| Compound | Space group | Case | Theory | Remark | Result | experiment |
|---|---|---|---|---|---|---|
| TaNBr | P-3m1 | +4.5% biaxial strain in the (0001) plane | PBE+D3(BJ) | - | strain perpendicular to the (0001) plane -3.138 % | - |
| Bi2RuAlO6 | Pmm2 | - | r²SCAN | - | density of states N(E) averaged over approximately EF ± 0.2 eV 0.200 states/eV per atom; spin polarization ratio near the Fermi energy -90.72 %; largest on-site spin moment 0.818 μ_B | - |
| NiAs-type TiSb | P63/mmc | - | GGA-PBEsol | - | density of states N(E) averaged over approximately EF ± 0.2 eV 0.862 states/eV per atom | - |
| orthorhombic Ag3 Bi2 In3 | #25 | at a pressure of 4 GPa | PET-OMat-S (machine-learned potential) | - | cell volume per atom 23.4 Å³/atom | - |
| cubic rhenium ditelluride | #205 | (110) plane strained biaxially by -1.6% | CHGNet 0.3.0 (machine-learned potential) | - | cell volume per atom 23.2 Å³/atom | - |
| orthorhombic Co1 P1 W1 | #62 | [100], [010] shear strain component = +4.5% | revPBE | doubtful: the average over energy may be far from the value at the Fermi level itself, and can even change the other way | density of states N(E) averaged over approximately EF ± 0.4 eV 0.646 states/eV per atom | - |
| tetragonal Co10 Os3 Tm2 | #127 | - | GGA-PBE | - | formation energy from the elements 0.15 eV atom⁻¹ | - |
| In | Im-3m | - | LDA | - | cell volume per atom 24.8 Å³/atom | In (I4/mmm): volume 26.14 Å³/atom (diffraction) |